[DFT-r2SCAN] tetragonal BiTaO4 (I4_1/a): atomic volume = 13.4 Å3/atom [lab value: BiTaO4 (Pnna): volume 13.72 Å³/atom (diffraction)]
[DFT-PBEsol] orthorhombic Ga3BP3Sb (Amm2) (remark: without LO-TO splitting): ω_max(Γ) = 505 cm^-1
[SevenNet-l3i5 (machine-learned potential)] Ga2SbP (I-42d): lowest optical-branch frequency at the BZ center (negative for an imaginary mode) = 78.61 cm^-1
[PET-MAD-S 1.6 (machine-learned potential)] monoclinic SrPb5Te6 (C2/m), (010) in-plane biaxial strain of +1.5%: atomic volume = 36.2 Å3/atom